DFT results

r2SCAN meta-GGA run on orthorhombic TiSi2 (titanium disilicide) [Immm, #71], (010) facet, 8.5 Å film finished: density of states at the Fermi level = 0.304 states/eV per atom
SevenNet-0 (machine-learned potential) run on tetragonal ordered Al0.25Sc0.5In0.25N [I4/mmm, #139], O dopant on a N site (next to 1 Al, 1 In and 4 Sc), 1 in 16 finished: substitution energy = -2.57 eV
GLLB-SC run on monoclinic BaNCSI [P21/m, #11] finished: mean electron mass = 1.25 m_e
DFT (PBEsol) run on orthorhombic ThFe2CSi [Cmcm, #63] finished: lattice constant a = 3.867 Å, lattice constant b = 10.57 Å, lattice constant c = 6.693 Å, density = 9.319 g/cm³, mean distance to the nearest neighbour = 2.073 Å, shortest distance between two atoms = 1.779 Å; vs experimental value: a = 3.863 Å (X-ray diffraction, on the paper's own axes)
r2SCAN meta-GGA run on orthorhombic PtNiSi2 [Pmc21, #26] finished: energy of formation = -0.58 eV/atom
r2SCAN meta-GGA run on orthorhombic Mg2ZnO3 [Immm, #71], (001) facet, 4.5 Å film (remark: doubtful: it includes the strain energy of another functional's geometry) finished: surface energy = 2.48 J/m2
DFT (PBE) run on Cu3Al [Pmmn], (100) surface, 4.2 Å film finished: density of states within about 0.2 eV of the Fermi level = 0.458 states/eV per atom
PBEsol+D3(BJ) run on alpha-lithium aluminate [R-3m, #166], (11-20) facet, 4.2 Å film finished: ionization energy = 5.32 eV